Within DFT-PBEsol, Sr₂MgP₂ in Cmc2₁, no. 36 is found to have a shear sound speed (polycrystalline) of 2.998 km/s and an elastic-constant Debye temperature TD of 333.5 K. ScWN₃ in P2₁/m, no. 11 was studied in DFT-r2SCAN, where its shear sound speed (polycrystalline) equals 2.909 km/s and its elastic-constant Debye temperature TD equals 403.6 K. BaPbMo₂O₆ in Fm-3m, no. 225 was studied in DFT (LDA), where its shear sound speed (polycrystalline) equals 3.151 km/s and its elastic-constant Debye temperature TD equals 454.5 K. Within MACE-MPA-0 (machine-learned potential), Ba₄Cd₂BiAs₃ in Cm, no. 8 is found to have a shear sound speed (polycrystalline) of 1.615 km/s and an elastic-constant Debye temperature TD of 163.0 K. Within DFT-PBEsol, CuInSO in C2/m, no. 12 is found to have a shear sound speed (polycrystalline) of 1.913 km/s and an elastic-constant Debye temperature TD of 249.0 K. Within PET-OMAD-S+D3(BJ) (machine-learned potential), BeZnGe₂P₂As₂ in P1, no. 1 is found to have a shear sound speed (polycrystalline) of 3.164 km/s and an elastic-constant Debye temperature TD of 392.0 K. Within SevenNet-0 (machine-learned potential), Sr2Fe2MnCoSi4 in C222 is found to have a shear sound speed (polycrystalline) of 2.565 km/s and an elastic-constant Debye temperature TD of 329.1 K. ordered Si₀.₅Ge₀.₁₂₅Sn₀.₃₇₅ in Cm, no. 8 was studied in DFT-PBEsol, where its shear sound speed (polycrystalline) equals 2.955 km/s and its elastic-constant Debye temperature TD equals 332.6 K. TiIr in Cmmm, no. 65 was studied in GAM, where its shear sound speed (polycrystalline) equals 2.743 km/s and its elastic-constant Debye temperature TD equals 370.2 K. Within PET-MAD-S 1.6 (machine-learned potential), Ca₂AlSn₃Ge₄ in Cm, no. 8 (remark: doubtful: it relaxed to a cell whose proportions differ from the given one's by over 8%) is found to have a shear sound speed (polycrystalline) of 1.510 km/s and an elastic-constant Debye temperature TD of 173.1 K. Within PET-OMat-S (machine-learned potential), Cu2ScAlCl8 in C2 is found to have a shear sound speed (polycrystalline) of 1.448 km/s and an elastic-constant Debye temperature TD of 155.4 K. Within PET-OMAD-S (machine-learned potential), zinc-blende gallium nitride in F-43m, no. 216 is found to have a shear sound speed (polycrystalline) of 4.047 km/s and an elastic-constant Debye temperature TD of 595.6 K. As measured, GaN (P63mc) has a transverse speed of sound of 4.44 km/s (from the single-crystal elastic constants) and a Debye temperature of 653 K (single crystal, from elastic constants, average of measured single-crystal elastic constants). Within DFT-PBEsol, B₄PAsSb₂ in I-42m, no. 121 is found to have a shear sound speed (polycrystalline) of 4.457 km/s and an elastic-constant Debye temperature TD of 591.5 K. Within DFT-r2SCAN, zinc-blende beryllium oxide is found to have a shear sound speed (polycrystalline) of 7.345 km/s and an elastic-constant Debye temperature TD of 1271 K. As measured, BeO (P63mc) has a transverse speed of sound of 7280 m/s (porosity 0.006) and a Debye temperature of 1173 K (approximate). Within GAM, HfCoNiSi2 in I-4m2 is found to have a shear sound speed (polycrystalline) of 3.571 km/s and an elastic-constant Debye temperature TD of 505.4 K. Within DFT-PBEsol, Na₂AcYTe₄ in P2/m, no. 10 is found to have a shear sound speed (polycrystalline) of 1.761 km/s and an elastic-constant Debye temperature TD of 181.2 K. Within MEAM (force field), MnCo₃Ni in Cm, no. 8 is found to have a shear sound speed (polycrystalline) of 2.927 km/s and an elastic-constant Debye temperature TD of 436.8 K. Within DFT-PBEsol, MnReGa₂Si₂ in Imma, no. 74 is found to have a shear sound speed (polycrystalline) of 3.854 km/s and an elastic-constant Debye temperature TD of 540.8 K. Within DFT-PBEsol, Ac₄Se₃SBr₄ in I-42m, no. 121 is found to have a shear sound speed (polycrystalline) of 1.508 km/s, an elastic-constant Debye temperature TD of 158.6 K and a hole eff. mass (directional harmonic avg.) of 0.717 m0. ordered In₀.₂Ga₀.₈As₀.₂P₀.₈ in R3m, no. 160 was studied in DFT-PBEsol, where its shear sound speed (polycrystalline) equals 3.150 km/s and its elastic-constant Debye temperature TD equals 373.8 K. Ca2Mg3CdSb4 in Cm was studied in PET-OMAD-S (machine-learned potential), where its shear sound speed (polycrystalline) equals 2.366 km/s and its elastic-constant Debye temperature TD equals 258.4 K. Ba4SeS3I4 in C2 was studied in PET-OMat-S (machine-learned potential), where its shear sound speed (polycrystalline) equals 1.379 km/s and its elastic-constant Debye temperature TD equals 135.2 K. AcAg₂BSe₂S₂ in C2, no. 5 was studied in SevenNet-0 (machine-learned potential), where its shear sound speed (polycrystalline) equals 1.702 km/s and its elastic-constant Debye temperature TD equals 203.7 K. ordered In₀.₂₅Ga₀.₂₅Al₀.₅Sb in Cm, no. 8 was studied in PET-OMAD-S (machine-learned potential), where its shear sound speed (polycrystalline) equals 2.261 km/s and its elastic-constant Debye temperature TD equals 240.7 K.